- Pb₂Sn₄SSe₅ (Cm): MACE-MPA-0 (machine-learned potential) cell volume per atom 28.1 Å³ per atom
- Au2S (Pn-3m): GGA-PBEsol (remark: doubtful) cell volume per atom 24.5 Å³ per atom [experiment: volume 21.09 Å³/atom (diffraction)]
- TiSi₃O₈ (Cmmm): PET-OMAD-S (machine-learned potential) cell volume per atom 8.5 Å³ per atom
- rock-salt SnS: PET-MAD-S 1.6 (machine-learned potential) cell volume per atom 24.7 Å³ per atom [experiment: volume 24.39 Å³/atom (diffraction)]
- SnSiO₄ (Pmn2₁), (100) plane strained biaxially by +0.75%: LDA cell volume per atom 9.9 Å³ per atom
- BaSrPdO₃ (Imm2): GGA-PBEsol cell volume per atom 16.1 Å³ per atom
- wurtzite BeO (P63mc), +3% uniaxial strain along [11-20]: MACE-MPA-0 (machine-learned potential) cell volume per atom 7.2 Å³ per atom [experiment: unstrained BeO (P63mc): volume 6.90 Å³/atom (diffraction)]
- TiReFeIr (P4mm): LDA cell volume per atom 13.3 Å³ per atom